Simulation summary

crystal & space group & case & theory & remark & result & measured \\
\hline
orthorhombic Ag$_{2}$O$_{3}$ & Fdd2 & +1% biaxial strain in the (100) plane & HSE06 & - & theoretical minimum vertical band gap 1.876 eV & - \\
monoclinic CuRu$_{4}$Ni$_{3}$ & P2/m & - & LDA & - & formation energy from the elements 0.20 eV/atom & - \\
tetragonal CaIr$_{2}$In$_{2}$ & I4/mmm & +2% uniaxial strain along [001] & v2-sregTM & - & theoretical band gap 0.00 eV & - \\
cubic Pt$_{7}$Ni & Fm$\bar{3}$m & -3% uniaxial strain along [111] & r2SCAN & - & electronic density of states near the Fermi level (within about 0.2 eV) 1.413 states/eV per atom; spin polarization near the Fermi level -30.04 %; largest atomic spin magnetic moment 1.106 Bohr magnetons & - \\
orthorhombic SrTaNO$_{2}$ & Pmc2$_{1}$ & +2% uniaxial strain along [010] & r2SCAN & - & electron effective mass 0.78 m₀ & - \\
tetragonal Ti$_{4}$V$_{5}$ & I4/mmm & - & PET-OMat-S (machine-learned potential) & - & volume per atom 15.1 Å³/atom & - \\
Ta4NbMo5 & P4/mmm & +0.75% shear strain between [100] and [001] & r2SCAN & - & average nearest-neighbor distance ⟨d$_{NN}$⟩ 2.780 angstrom; distance from niobium to the closest atom in its first coordination shell 2.779 angstrom; d$_{max}$ from Nb to its first coordination shell 2.793 angstrom & - \\
C8H5ClN4 & P-1 & - & LDA & - & electron effective mass 2.21 m₀ & - \\
scheelite-type CaMoO$_{4}$ & I4$_{1}$/a & at 8 GPa & BLYP & - & theoretical minimum vertical band gap 3.413 eV & CaMoO4 (tetragonal scheelite, I41/a) at ambient pressure: band gap 4.5 eV (single crystal, optical absorption) \\
orthorhombic Fe$_{6}$GaAl$_{5}$ & Cmmm & no spin & PBEsol & - & a-axis lattice constant 4.019 angstrom; cell parameter along the b axis 12.05 angstrom; unit-cell parameter c 5.682 angstrom; density ρ 6.510 g/cm^3; average nearest-neighbor distance ⟨d$_{NN}$⟩ 2.452 angstrom & - \\
trigonal CsNa$_{4}$LiBi$_{2}$ & P3m1 & - & r2SCAN & doubtful: the gap is so narrow that the bands may be crossed or inverted & theoretical minimum vertical band gap 0.077 eV & - \\
tetragonal CaNiN & P4$_{2}$/mmc & - & HSE06 & - & formation energy from the elements -0.58 eV/atom & - \\
trigonal MgLaNi$_{2}$Sb$_{2}$ & P$\bar{3}$m1 & - & RPA@r2SCAN & - & formation energy from the elements -0.70 eV/atom & - \\
triclinic C$_{10}$H$_{5}$ClF$_{2}$N$_{2}$OS & P$\bar{1}$ & - & HSE06+D3(BJ) & - & theoretical band gap 3.66 eV & - \\
rutile SnO$_{2}$ & P4$_{2}$/mnm & +3% biaxial strain in the (100) plane, other dimensions held & WC & - & E(ε) − E(0) 27.66 meV atom⁻¹; ⟨σ$_{∥}$⟩ (tension positive) 10.96 GPa & - \\
hexagonal Sc$_{3}$Ir$_{2}$Ag$_{3}$ & P$\bar{6}$2m & - & r2SCAN & - & electronic density of states near the Fermi level (within about 0.2 eV) 0.434 states/eV per atom; isotropic shear modulus μ (Hill approximation) 45.52 GPa; Young's modulus E in the Hill approximation 120.5 GPa; single-crystal elastic constant C11 182.5 GPa; single-crystal elastic constant C12 91.71 GPa; single-crystal elastic constant C13 81.66 GPa & - \\